1. wurtzite AlN: r2SCANh calculated E_gap 5.65 eV [lab value: band gap = 6.1 eV]
2. NaCuSe [No. 63]: DD-PBE0 calculated E_gap 2.68 eV
3. hexagonal diamond Sn [No. 194], ε_biax = -1% in the (0001) plane: hybrid DFT (HSE06) calculated E_gap 0.00 eV [lab value: unstrained Sn (α): band gap = 0.0 eV (0 K, direct)]
4. P2S3 [No. 166]: HSE06+D3 calculated E_gap 0.66 eV
5. Mg2Cd5S7 [No. 160]: DFT (PBEsol) calculated E_gap 1.39 eV
6. ordered Si0.5Ge0.25Sn0.25 [No. 115]: hybrid DFT (HSE06) calculated E_gap 0.80 eV
7. Sb2SSe2 [No. 12]: HSE06+D3(BJ) calculated E_gap 0.38 eV [lab value: Sb2SSe2 (alloy, Pnma): band gap = 1.25 eV (nanostructure, optical absorption)]
8. rhombohedral KNbO3 [R3m], +0.5% uniaxial strain along [1-100]: DSH (remark: doubtful: the cells may differ in a second way, such as a distortion that only some of them made, so their differences needn't come from the stated change) calculated E_gap 4.64 eV
9. inverse spinel Fe3O4, at 5 GPa: hybrid DFT (HSE06) calculated E_gap 0.00 eV
10. Sc6Sn2O [No. 164]: BLYP calculated E_gap 0.00 eV
11. Ga2SSe2 [I41md]: hybrid DFT (HSE06) calculated E_gap 2.82 eV
12. Hf4RhCu [P4/mmm]: PBEsol+DMFT calculated E_gap 0.00 eV
13. Ba3GaN3 [P63/m]: DFT (r2SCAN) calculated E_gap 0.63 eV
14. Ag2ZnTiS4 [No. 82]: hybrid DFT (HSE06) calculated E_gap 2.12 eV
15. RbCd4P2As [R-3m], +1% biaxial strain in the (0001) plane: BEEF-vdW calculated E_gap 0.00 eV
16. KLaIn2Br6 [No. 146]: DFT (r2SCAN) (remark: doubtful: two programs disagree under PBEsol) calculated E_gap 3.23 eV